Simulation summary

1. La2Ag3Cu3Al4 (Amm2): PET-OMAD-S (machine-learned potential) bulk modulus 91 GPa
2. zinc-blende copper(I) chloride (F-43m): PBE (remark: without LO-TO splitting) top optical phonon 134 cm⁻¹ [measured: highest zone-centre phonon 166 cm⁻¹ (4.2 K, inelastic neutron scattering)]
3. ordered Sn1.5Ge0.5C (P6_3mc), biaxially strained by +1.5% in the (11-20) plane: PBEsol density of states within about 0.4 eV of the Fermi level 0.221 states/eV per atom, mean in-plane stress, positive in tension 2.238 GPa
4. L10 iron palladium, under 7.5 GPa: PBEsol density of states within about 0.2 eV of the Fermi level 0.589 states/eV per atom, mean Fermi velocity 4.839 10⁵ m/s, spin polarisation near the Fermi level -56.49 %, largest spin moment on one atom 2.822 μB [measured: FePd (P4/mmm) at ambient pressure: ordered moment 3.01 μB (for Fe, extrapolated from room temperature to 0 K, by neutron diffraction)]